When MgLiP (space group P-62m) is calculated with PET-OMat-S+D3(BJ) (machine-learned potential), the atomic volume is 14.9 Å³/atom. When SnGe2Si9 (space group Cm) is calculated with r2SCAN, the a is 17.19 Å, the b is 3.937 Å, the unit-cell edge length c is 7.876 Å, the D_calc is 3.308 g/cc, the average nearest-neighbor distance is 2.377 Å and the ∠(a, c) of the conventional cell is 103.2 deg. When an ultrathin sheet of PtSnSSe3 (space group Pm) (2 monolayers) is calculated with rev-vdW-DF2 (remark: doubtful), the IP is 5.65 eV. We ran PET-OMAD-S (machine-learned potential) on CrB-type NiB(001) surface (5.9 Å thick layer) and found that its surface formation energy is 2.63 J m-2. We ran HSE06@PBE on the (010) surface of GeSiN2O (space group Cc) (11.3 Å film) and found that its IP is 7.52 eV. When the (11-20) surface of Cd2ZnS2Se (space group P3m1) (6.2 Å film) is calculated with PBE, the average nearest-neighbor distance is 2.436 Å, the slab thickness between the outermost nuclei is 4.741 Å and the shortest interatomic contact is 2.305 Å. When baddeleyite TiO2(001) surface (9.9 Å thick layer) is calculated with PBEsol, the IP is 7.69 eV. In the lab, TiO2 (P42/mnm) shows an ionisation energy of 7.36 eV (single crystal, (001) face, photoelectron spectroscopy). We ran PBE on In4K(100) surface (space group I4/mmm) (4.9 Å thick layer) and found that its vacuum work function is 3.43 eV. We ran PBEsol on wurtzite InAs(10-10) surface (space group P63mc) (7.4 Å thick layer) and found that its EA is 4.11 eV. As measured, InAs (phase not stated) has an electron affinity of 4.9 eV (vacuum-cleaved surface). When Ga2NP (space group Pmn21) is calculated with HSEsol, the calculated band gap is 0.26 eV. We ran LDA on Ga2In2Se3Te (space group Pm) (remark: doubtful: it includes the strain energy of another functional's geometry) and found that its formation energy from the elements is -0.42 eV/atom. We ran PBE on a film, in (110) orientation, of Ni2Ta (thickness ≈ 11 Å) and found that its a is 4.491 Å, its b is 7.891 Å, its average nearest-neighbor distance is 2.534 Å and its vertical distance between the top and bottom atoms is 8.926 Å. We ran PBE on a neutral Al monovacancy (V_{Al}) in AlGaInSb3 (space group P3m1) (24-atom cell, μ_i = μ_i(pure element)) (remark: doubtful) and found that its defect formation energy is 1.90 eV. When a film, in (100) orientation, of CuAu2Pt3 (~9 Å thick, indexed on the ordered crystal's axes, outermost Au replaced by Ni) is calculated with PBE (remark: doubtful), the DOS within ~0.2 eV of E_F is 1.106 states/eV per atom. We ran PBE+D4 on hexagonal ZnTe(10-10) surface (space group P63mc) (7.4 Å thick layer) and found that its calculated lowest direct band-gap energy E_dir is 1.831 eV. Measurements on ZnTe (P63mc) find a band gap of 2.3 eV (nanostructure, micro-photoluminescence of single nanowires at room temperature). We ran PBE+D3(BJ) on WMoSe4 (space group P-3m1) and found that its a is 3.280 Å and its unit-cell edge length c is 25.51 Å. We ran PBEsol on a Hg substitutional on Al (Hg_{Al}) in AlSc2N3 (space group Immm) (in-plane biaxial strain of -1.5%, (001) orientation (pseudocubic {110}), 1-in-5 substitution) and found that its a is 3.015 Å, its b is 4.353 Å, its unit-cell edge length c is 9.329 Å, its average distance from the impurity site to the 6 nearest atoms is 2.316 Å and its ΔV_atom/V_atom is 1.325 %. When HgTe (space group F-43m) is calculated with PBEsol (remark: doubtful), the polycrystalline P-wave velocity is 2.699 km/s, the speed of sound (shear waves, polycrystal) is 1.208 km/s and the Debye temperature from elastic constants is 124.5 K. When HgTe (F-43m) is measured, the longitudinal speed of sound is 2.76 km/s (298 K) and the Debye temperature is 141.5 K. When the (001) surface of Co (space group Fm-3m) (5.2 Å film) is calculated with WC, the magnetic moment is 1.78 μB/atom. We ran LDA on NiCoGeSi (space group P21) and found that its DOS within ~0.2 eV of E_F is 0.479 states/eV per atom. We ran r2SCAN on TiMgO3(001) surface (space group C2/m) (17.8 Å thick layer) and found that its EA is 5.89 eV. When the (010) surface of Ca4PAsI2 (space group C2/m) (4.4 Å film) is calculated with PBE, the average nearest-neighbor distance is 2.837 Å, the slab thickness between the outermost nuclei is 2.677 Å and the shortest interatomic contact is 2.697 Å. When NbAs2 (space group C2/m) is calculated with LDA (remark: doubtful: it includes the strain energy of another functional's geometry), the formation energy from the elements is -0.60 eV/atom. We ran PBEsol on a neutral Ge monovacancy (V_{Ge}) (site 4 of 6) in Ge3C (space group P3m1) (cell size N_atoms = 32) and found that its average nearest-neighbor outward relaxation at the defect site is 0.000 Å and its displacement d_max of the most displaced host atom is 2.054 Å. We ran PBE on an ultrathin sheet of Ta2PdS3Se3 and found that its DOS within ~0.4 eV of E_F is 0.158 states/eV per atom. When a neutral O vacancy (site 1 of 4) in CdZnW2O8 (space group P2) (24-atom cell, from the pure elements) is calculated with PBEsol, the defect formation energy is 4.25 eV. We ran PBE+D3(BJ) on Li2TeO4 (space group Cmcm) (remark: doubtful: it includes the strain energy of another functional's geometry) and found that its formation energy from the elements is -1.33 eV/atom. When InScN2(010) surface (space group C2/m) (4.9 Å thick layer) is calculated with PBEsol, the calculated band gap is 0.00 eV. When the (100) surface of Ga2Al3As5 (space group Imm2) (6.1 Å film) is calculated with PBE, the EA is 4.88 eV. We ran LAK on SiO2 (space group R32) and found that its calculated largest energy gap near the Fermi level is 5.945 eV and its calculated E_LUMO − E_HOMO is 5.945 eV. When SiO2 (quartz, P3121) is measured, the band gap is 9.0 eV (approximate). When a neutral S vacancy (site 3 of 5) in a sheet of Sc4SeS5 (30-atom cell) is calculated with LDA (remark: doubtful), the IP is 5.38 eV. When an ultrathin sheet of alpha-SnSe (space group Pnma) (2 monolayers) is calculated with rev-vdW-DF2, the conduction-band effective mass is 0.14 m_e.